Computed values

Compound, Space group, System, Theory, Mean atomic volume [Å^3/atom], experiment
WMo7N8, P3m1, -4.5% biaxial strain in the (0001) plane, GGA-PBE, 9.5, -
tetragonal Fe3SeTe2, "P4mm, No. 99", -, PBE+D3(BJ), 19.3, -
BaCdSe2, R-3m, at 6 GPa, MACE-MPA-0 (machine-learned potential), 26.8, -
monoclinic ordered AlP0.25As0.75, "Cc, No. 9", -, DFT-LDA, 21.7, -
tetragonal carborundum, "I-4m2, No. 119", -2% (001) biaxial strain, PET-OMAD-S (machine-learned potential), 10.4, unstrained SiC (R3m): volume = 10.35 Å³/atom (diffraction)
orthorhombic Cu5NiSn2, "Pmm2, No. 25", +1.6% uniaxial strain parallel to [010], GGA-PBE, 14.3, -
tetragonal K2Na2OI2, "I4/mmm, No. 139", -, PET-OMAD-S+D3(BJ) (machine-learned potential), 28.1, -
monoclinic ordered Hf0.5Zr0.5O2, "Pc, No. 7", +1.5% uniaxial strain parallel to [001], PET-OMat-S (machine-learned potential), 11.9, -
cubic europium dihydride, "Fm-3m, No. 225", -, GGA-PBEsol, 13.7, EuH2 (Pnma): volume = 14.20 Å³/atom (diffraction)
rhombohedral MgGeSSe, "R3m, No. 160", -, revPBE, 21.3, -
rhombohedral Pb3ZnSSe3, "R3m, No. 160", -, PET-OMat-S (machine-learned potential), 32.8, -
InGaO3, R32, -1.5% biaxial strain in the (10-10) plane, CHGNet 0.3.0 (machine-learned potential), 11.5, unstrained InGaO3 (P63/mmc): volume = 11.42 Å³/atom (diffraction)
Li2MgSi2O6, R-3, at 3 GPa, rigid-ion Morse (force field), 9.1, -
Ga2AlBN4, R3m, -, DFT-LDA, 9.6, -
vacancy-ordered double perovskite K2TiCl6, Fm-3m, -1.6% uniaxial strain along [110], GGA-PBEsol, 25.3, unstrained K2TiCl6 (Fm-3m): volume = 26.08 Å³/atom (diffraction)
ZB indium monoarsenide, -, +1% uniaxial strain parallel to [111], PET-MAD-S 1.6+D3(BJ) (machine-learned potential), 28.1, unstrained InAs (F-43m): volume = 27.79 Å³/atom (diffraction)
In6AlP7, I-4m2, +3% biaxial strain in the (001) plane, DFT-LDA, 24.6, -
trigonal WNbSe2Te2, "P3m1, No. 156", -, PBE+D3(BJ), 22.7, -
Ga3PAsSb, Imm2, -, GGA-PBEsol, 23.6, -
tetragonal ordered Zn0.5Hg0.5Te, "P-4m2, No. 115", -, GGA-PBEsol, 31.2, -
tetragonal scandium orthoaluminate, "I4/mcm, No. 140", -, SevenNet-0+D3(BJ) (machine-learned potential), 9.5, ScAlO3 (Pnma): volume = 9.30 Å³/atom (diffraction)
orthorhombic aluminum orthotantalate, "Cmmm, No. 65", -, GGA-PBEsol, 10.3, AlTaO4 (C2/m): volume = 11.73 Å³/atom (diffraction)
tetragonal Ag6InSn, "P4/mmm, No. 123", -, MACE-MPA-0 (machine-learned potential), 19.3, -
chalcopyrite AgAlSe2, I-42d, -, r2SCAN meta-GGA, 24.6, volume = 23.83 Å³/atom (diffraction)
rock-salt zinc monoxide, "Fm-3m, No. 225", +2% uniaxial strain parallel to [110], GGA-PBEsol, 9.8, "unstrained ZnO (P63mc): volume = 11.90 Å³/atom (293 K, diffraction)"
PbZrO3, Amm2, at 1.5 GPa, GGA-PBEsol, 14.3, PbZrO3 (Amm2) at ambient pressure: volume = 14.36 Å³/atom (diffraction)
rhombohedral Pb3HgTe4, "R-3m, No. 166", -, PET-OMat-S (machine-learned potential), 33.8, -
D022 niobium trialuminide, "I4/mmm, No. 139", +1.2% uniaxial strain parallel to [001], SevenNet-0 (machine-learned potential), 16.2, -
CdI2-type stannic selenide, -, +1% uniaxial strain parallel to [11-20], PBE+D3, 27.0, unstrained SnSe2 (P-3m1): volume = 25.73 Å³/atom (diffraction)
cubic Ba2ZrTiO6, "Fm-3m, No. 225", -, WC, 13.6, -
tetragonal Mg2ZrSnO6, "I4/m, No. 87", -, rigid-ion Morse (force field), 12.4, -
cubic magnesium titanium trioxide, "Pm-3m, No. 221", -, PBE+U, 11.3, MgTiO3 (R-3): volume = 10.25 Å³/atom (diffraction)